First-principles data

formula; symmetry; system; functional; remark; bulk modulus B [GPa]; observed
InBP2; P-4m2; -; PBEsol; -; 101; -
Ag3Cu3In2; Pmm2, no. 25; -; PET-OMat-S (machine-learned potential); -; 87; -
ZrNb2TaSi8; C222, no. 21; -; PET-OMat-S (machine-learned potential); -; 160; -
Ga3As2P; I-4m2, no. 119; -; PBE; -; 66; -
Al2AsSb; P-4m2, no. 115; -; PBE; -; 57; -
InI; Cmcm, no. 63; -; LDA; -; 25; -
SnSe; Fm-3m, no. 225; same cell size and shape as PbSe; PW91; -; 36; unstrained SnSe (alpha-SnSe, GeS type, orthorhombic Pnma): bulk modulus 31.1 GPa (synchrotron powder XRD in DAC)
ScAlN2; P4/mmm, no. 123; -; PBEsol; -; 227; -
TlCl; Fm-3m, no. 225; -; PBEsol; -; 24; TlCl (Pm-3m): bulk modulus 23.8 GPa
L12 MnPt3; Pm-3m, no. 221; -; rev-vdW-DF2; -; 233; -
Li3VTe3S; R3m, no. 160; -; SevenNet-l3i5 (machine-learned potential); -; 12; -
tungstenite (WS2); P6_3/mmc, no. 194; -; GFN1-xTB (tight binding); doubtful: it relaxed to a cell whose proportions differ from the given one's by over 8%; 63; bulk modulus 61 GPa
trigonal Te; P3_121, no. 152; -; LDA; -; 42; bulk modulus 23 GPa (measurement temperature between 1 and 300 K)
VSiC2; P3m1, no. 156; -; PET-MAD-S 1.6 (machine-learned potential); -; 213; -
Hg3STe2; I-4m2; -; Stillinger-Weber (force field); -; 49; -
Li2Pd3SSe8; R-3m, no. 166; -; MACE-MPA-0 (machine-learned potential); -; 41; -
AuAlPt2F12; P-1, no. 2; -; PET-MAD-S 1.6 (machine-learned potential); -; 34; -
rhombohedral KNbO3; R3m; -; WC; -; 145; KNbO3 (orthorhombic, Amm2): bulk modulus 143 GPa (300 K, isothermal, Murnaghan fit up to 12 GPa, X-ray diffraction under pressure)
Zn4TeSe3; R3m, no. 160; -; MACE-MPA-0+D3(BJ) (machine-learned potential); -; 59; -
cubic PbHfO3; -; -; PBE; -; 166; PbHfO3 (orthorhombic perovskite, Pbam): bulk modulus 142 GPa
YIn2GaO6; R3; -; MACE-MPA-0+D3(BJ) (machine-learned potential); -; 154; -
TaMo; Cmmm, no. 65; -; PET-OMAD-S (machine-learned potential); -; 218; -
Al2NAs; P-4m2; -; PBEsol; -; 114; -
diamond cubic Sn; -; -; PBE; -; 36; bulk modulus 42.5 GPa (semiconducting form)
AlGaN2; P3m1, no. 156; -; MACE-MPA-0+D3(BJ) (machine-learned potential); -; 178; -
KF; Fm-3m, no. 225; -; MACE-MPA-0+D3(BJ) (machine-learned potential); -; 31; bulk modulus 30.5 GPa (NaCl structure, 298 K, adiabatic)
Cd2ZnTe3; P3m1, no. 156; -; MACE-MPA-0 (machine-learned potential); -; 37; -
Eu2ZrTiO6; P4/mmm, no. 123; -; MACE-MPA-0 (machine-learned potential); -; 166; -
Hg2STe; P3m1, no. 156; -; Stillinger-Weber (force field); -; 51; -
Mg3Hg; Pm-3m, no. 221; same cell size and shape as Mg3In; PET-OMat-S (machine-learned potential); -; 29; -
NaBiSe2; Fd-3m; -; PET-OMat-S (machine-learned potential); -; 36; -
Mg3P; Pm-3m, no. 221; -; LDA; -; 56; -